BLYP gives NiMn (space group P4/mmm) a net magnetic moment μ of 0.00 μB/atom. LDA gives TlMgLaMoO6 (space group F-43m) an average electron effective mass of 0.94 m_e. PET-OMat-S (machine-learned potential) gives Sb2AlP3 (space group P3m1) a formation enthalpy of 0.00 eV atom⁻¹. rigid-ion Morse (force field) gives Zn2SnGeO6 (space group R3) (remark: without LO-TO splitting) a maximum zone-center phonon frequency (no LO-TO splitting) of 842 1/cm. PBEsol gives Li2AgSn (space group Fm-3m) a formation enthalpy of -0.31 eV atom⁻¹. SCAN predicts that cubic perovskite CaSnO3 (space group Pm-3m) (at 4 GPa) has a volume of 12.7 Å3/atom. When CaSnO3 (Pm-3m) at ambient pressure is measured, the volume is 10.97 Å³/atom (diffraction). rev-vdW-DF2 predicts that Pb2BiNbO6 (space group Pmm2) (pressurized to 6 GPa) has an average electron effective mass of 0.46 m_e. MACE-MPA-0+D3(BJ) (machine-learned potential) predicts that InGa3TeSe3 (space group P3m1) has a softest optical mode frequency at q = 0 (negative if unstable) of 21.38 1/cm.